First-principles data

compound & symmetry & system & lab value & theory & remark & result \\
\hline
Tl3WO3F3 & R3 & at 2 GPa & - & BEEF-vdW & - & electron effective mass 0.76 mₑ \\
Au2Ni & I4/mmm, no. 139 & - & - & SCAN & - & atomic volume 14.8 Å^3/atom \\
ZrGeO4 & I-4m2 & - & ZrGeO4 (I41/a): bulk modulus 238 GPa (high-pressure angle-dispersive powder X-ray diffraction) & r2SCAN & - & bulk modulus B_0 189 GPa \\
Al6SSe5 & P3m1, no. 156 & under 1 GPa & - & PBEsol+D3(BJ) & - & calculated direct band gap 2.091 eV \\
Cd2Mg3Pd4 & P-3m1, no. 164 & - & - & MACE-MPA-0 (machine-learned potential) & without LO-TO splitting & highest phonon wavenumber at q = 0 (without LO–TO splitting) 253 1/cm \\
Cd2HgSSe2 & Cm, no. 8 & - & - & LDA & - & lowest Γ-point phonon frequency excluding acoustic modes (imaginary reported as negative) 29.46 1/cm \\
chalcopyrite AgAlSe2 & I-42d & - & - & MACE-MPA-0 (machine-learned potential) & - & G_H 15.60 GPa; VRH-averaged elastic modulus E 42.44 GPa; second-order elastic constant C11 70.00 GPa; second-order elastic constant C12 46.37 GPa; second-order elastic constant C13 43.11 GPa; second-order elastic constant C33 56.16 GPa \\
AuCu3Pd & C2/c, no. 15 & - & - & r2SCAN & - & a 4.480 Å; b 13.73 Å; unit-cell parameter c 4.483 Å; density 12.23 g/cm^3; average nearest-neighbour interatomic distance 2.606 Å; β (conventional cell) 103.4 degrees \\